Formula & Space group & System & Theory & Remark & Result & experiment \\
\hline
V2CO & R-3m, #166 & - & DFT (PBE) & doubtful: it includes the strain energy of another functional's geometry & formation energy from the elements -1.17 eV atom⁻¹ & - \\
MgO & I4/mmm, #139 & under -1.2% of biaxial strain in the (001) plane & DFT (PBE) & - & unit cell dimension a 2.967 Å; lattice constant c 4.282 Å & - \\
TaMoN2 & P3 & neutral Mo vacancy (site 2 of 3), 36-atom cell & DFT (PBEsol) & - & electronic density of states near the Fermi level (within about 0.4 eV) 0.338 states/eV per atom & - \\
Hf2ZrS3Se3 & Cm, #8 & nanosheet, 1 layer & vdW-DF-C09 & doubtful & EA 5.15 eV & - \\
ZrTi3Si8 & C222, #21 & neutral V_Si (site 1 of 3), 24-atom cell, from the pure elements & PET-OMat-S (machine-learned potential) & - & energy of formation 2.15 eV & - \\
Li3Bi & Immm, #71 & - & DFT (PBEsol) & - & highest zone-center phonon frequency of the computed cell 382.4 cm-1 & - \\
Sc3AlN4 & R-3m, #166 & (11-20) slab, 7.8 Å film & DFT (PBE) & - & γ_surf 2.62 J/m² & - \\
NbW2Mo3 & Amm2, #38 & (0 1 0) slab, 9.0 Å film & DFT (PBEsol) & - & WF 4.36 eV & - \\
Pb5SSe4 & Immm & (100) surface, 8.7 Å film & DFT (PBE) & - & VBM depth below vacuum 4.77 eV & - \\
YAuGe & P63mc, #186 & - & SevenNet-0 (machine-learned potential) & - & formation energy from the elements -0.86 eV atom⁻¹ & - \\
GaAl2N3 & Cmc21, #36 & (1 0 0) slab, 14.1 Å film & DFT (PBE) & - & EA 3.03 eV & - \\
WMoSe2Te2 & P-6m2 & - & DFT-LDA & - & calculated widest gap in the density of states around E_F 0.463 eV; calculated electronic gap between occupied and empty levels 0.463 eV & - \\
MoSe2 & - & nanosheet & WC & - & calculated energy gap 1.65 eV & - \\
In2SeS & R3m, #160 & nanosheet, 2 layers & PBE+D3(BJ) & - & avg. NN distance r_NN 2.599 Å; vertical distance between the top and bottom atoms 13.48 Å; mean layer spacing 8.206 Å & - \\
wurtzite BP & - & - & WC & - & calculated E_g^dir 2.805 eV & BP (F-43m): smallest direct gap 4.25 eV (film, photo- and electroreflectance) \\
Li6Sb2Se3S3 & P1, #1 & - & WC & doubtful: it includes the strain energy of another functional's geometry & E_mix (ref. Li3SbS3 and Li3SbSe3, both R-3) 4.175 meV per atom & - \\
orthorhombic PdSi & - & - & DFT (PBE) & - & unit cell dimension a 5.615 Å; b lattice parameter 3.473 Å; lattice constant c 6.173 Å; ρ_calc 7.420 g/cm^3; avg. NN distance r_NN 2.456 Å; shortest interatomic distance 2.456 Å & a = 5.617, b = 3.391, c = 6.153 Å (diffraction, on the paper's own axes), density 7.69 g/cm³ \\
Hf2TiNb3N6 & P3m1, #156 & C_N (site 1 of 6), 1 in 24 & DFT (PBE) & - & substitutional energy 1.15 eV & - \\
In4GaSb3As2 & Cm, #8 & - & SCAN & doubtful: it includes the strain energy of another functional's geometry & formation energy from the elements -0.21 eV atom⁻¹ & - \\
ThTe3 & P21/m, #11 & nanosheet, 2 layers & r²SCAN+rVV10 & - & VBM depth below vacuum 5.78 eV & - \\
CoCuAl & F-43m & - & WC & - & electronic density of states near the Fermi level (within about 0.4 eV) 1.095 states/eV per atom; largest on-site spin moment 0.001 Bohr magnetons & - \\
gray As & R-3m & sheet, 4 layers & rev-vdW-DF2 & - & avg. NN distance r_NN 2.540 Å; vertical distance between the top and bottom atoms 12.09 Å; mean layer spacing 3.586 Å & - \\
CrCl3 & P3212, #153 & - & DFT-LDA & - & magnetization M 0.75 μB/atom & CrCl3 (rhombohedral low-temperature phase, R-3): saturation moment per atom 0.75 μB (in a saturating field, 2 K, magnetization) \\
YVRu2 & P4/mmm & - & DFT (PBEsol) & - & formation energy from the elements -0.20 eV atom⁻¹ & - \\
L12 Cu3Au & Pm-3m, #221 & neutral Au_Cu, 32-atom cell, Cu-rich & DFT (PBE) & - & energy of formation 0.31 eV & - \\
Ta2VSi6 & C222, #21 & (0 0 1) slab, 13.0 Å film & DFT (PBE) & - & WF 4.04 eV & - \\
FeCoPd & I4mm & - & DFT (PBE) & - & electronic density of states near the Fermi level (within about 0.2 eV) 0.832 states/eV per atom; mean Fermi velocity ⟨v_F⟩ 3.037 10⁵ m/s; near-E_F spin polarization -65.59 %; largest on-site spin moment 2.885 Bohr magnetons & - \\
Mo & Im-3m, #229 & (1 1 1) slab, 6.3 Å film & BLYP & - & WF 3.24 eV & work function 4.3 eV (single crystal, (111) face, thermionic emission) \\
In4NP3 & R3m, #160 & (11-20) slab, 4.1 Å film & DFT (PBEsol) & doubtful: it includes the strain energy of another functional's geometry & γ_surf 0.50 J/m² & - \\
Cd3HgZnTe5 & Cm, #8 & (0 1 0) slab, 6.8 Å film & DFT (PBEsol) & - & γ_surf 0.27 J/m² & - \\
GaScAl2B2N6 & Cm, #8 & - & DFT (PBE) & - & average electron effective mass 0.97 m₀ & - \\
CdZn4Se5 & I-4m2 & (100) surface, 6.2 Å film & DFT (PBE) & - & calculated energy gap 1.63 eV & Cd0.2Zn0.8Se (alloy, zincblende, F-43m): band gap 2.37 eV (film, 300 K, spectroscopic ellipsometry) \\